Computed values

NiCoSi4 (space group R-3m); GFN1-xTB (tight binding); volume per atom 14.2 Å³ per atom
Sn2CdZnO6 (space group R3), ε_[0001] = +1.2%, uniaxial; PBE; volume per atom 12.8 Å³ per atom
AlGa7N6Sb2 (space group Pm); PBEsol; volume per atom 15.2 Å³ per atom
brookite TiO2 (space group Pbca); PBEsol; volume per atom 10.6 Å³ per atom; vs experiment: volume 10.72 Å³/atom (diffraction)